DFT results

Within DFT-r2SCAN, tetragonal samarium orthovanadate (I4$_1$/amd) is found to have a volumetric mass density of 5.23 g/cm3 and a signed distance to the hull of all other phases (positive above) of -234 meV/atom.
Within DFT-r2SCAN, mullite-type Bi$_2$Ga$_4$O$_9$ is found to have a volume per atom of 13 Å^3/atom. In experiments on Bi2Ga4O9 (Pbam), the volume is 11.52 Å³/atom (293 K, diffraction).
monoclinic Ba$_3$SrTi$_3$GeO$_{12}$ (P2$_1$) was studied in DFT-r2SCAN, where its calculated bandgap equals 2.6 eV.
Within DFT-r2SCAN, Hf2TaN4 (C2/m) is found to have a spectral width of the hyperbolic region of 0.32 eV, a CIE 1976 a,b chroma of 4, a CIELAB lightness of 60, a redness (a*) of 2, a colour coordinate b* of -4 and a lowest plasma energy ħω_p over all polarisations of 2.51 eV.
(HF)2(ClF3) (Cm) was studied in r2SCAN+D4, where its magnetic moment equals 0.0 μB/atom.
Within PBEsol, for the best-conducting or the mean polarisation, CuScAs2 (P4/nmm) (wavelength: 1550, thickness: 10) (remark: above a zero of ε1 at 2.10 eV that is too damped to count) is found to have a first plasmon energy E$_p$ (best-conducting or mean polarisation) of 17.74 eV.
cubic LiSn (I2$_1$3) was studied in DFT-PBEsol, where its intrinsic resistivity at 300 K equals 20 μΩ cm. In the lab, LiSn (P2/m) shows a resistivity of 30.1 μΩ cm (323 K, electrical conductivity).
BeWN2 (P63mc) was studied in DFT-r2SCAN, where its formation energy from the elements equals -0.9 eV atom⁻¹.